Calculated properties

r2SCAN+rVV10 predicts that ScHf2Cl7 [P312] has a magnetization M of 0.0 μ_B/atom. r2SCAN+U gives Ag3VF6 [C2/m] (remark: the magnetic order is undecided) a magnetization M of 0.2 μ_B/atom. r2SCAN+rVV10 gives HgAu2SiSe4 [I222] a magnetization M of 0.0 μ_B/atom. r²SCAN predicts that NaGdCuI5 [P-1] has a magnetization M of 0.9 μ_B/atom. r2SCAN+U gives CrHfF6 [I4/mmm] a magnetization M of 0.0 μ_B/atom. r²SCAN gives Fe3Co2RhSi2 [P-4m2] a magnetization M of 1.4 μ_B/atom. PBE predicts that BeF2 [P42/mmc] has a magnetization M of 0.0 μ_B/atom. r2SCAN+rVV10 gives SrPbBr4 [P21] a magnetization M of 0.0 μ_B/atom. PBE gives Na3Li2BO4 [C2/c] a magnetization M of 0.0 μ_B/atom. r2SCAN+U gives Ag2NiF6 [C2/m] (remark: the magnetic order is undecided) a magnetization M of 0.0 μ_B/atom. r²SCAN predicts that K2GdReH6 [Fm-3m] has a magnetization M of 0.7 μ_B/atom. r2SCAN+rVV10 predicts that Tl3GaF6 [C2/m] has a magnetization M of 0.0 μ_B/atom. r2SCAN+U+rVV10 predicts that Mn4AsBr5 [C2/m] has a magnetization M of 0.0 μ_B/atom. r2SCAN+U predicts that BaFeO3 [P-3m1] has a magnetization M of 0.0 μ_B/atom. In the lab, BaFeO3 (cubic perovskite, Pm-3m) shows a saturation moment per atom of 0.7 μB (powder, in a saturating field, magnetisation). r²SCAN predicts that PdPbBi2 [Cmce] has a magnetization M of 0.0 μ_B/atom. r2SCAN+D4 predicts that V2F7 [P2/c] has a magnetization M of 0.0 μ_B/atom. r2SCAN+rVV10 predicts that CsAgP2S6 [C2] has a magnetization M of 0.0 μ_B/atom. r²SCAN gives Na3Nb4O8 [P-6m2] a magnetization M of 0.0 μ_B/atom. r²SCAN gives TlAg5Se3 [P4/nbm] a magnetization M of 0.0 μ_B/atom. r²SCAN predicts that HfOsSi [P4/nmm] has a magnetization M of 0.0 μ_B/atom. PBE gives Zr4TaGa2C3 [R3m] a magnetization M of 0.0 μ_B/atom. r²SCAN predicts that Pd3Cu3Al2 [Pn-3m] has a magnetization M of 0.0 μ_B/atom. PBEsol predicts that BaAg2SnSe4 [I222] has a magnetization M of 0.0 μ_B/atom. r²SCAN predicts that NpCl4 (neptunium(IV) chloride) [I41/amd] has a magnetization M of 0.6 μ_B/atom.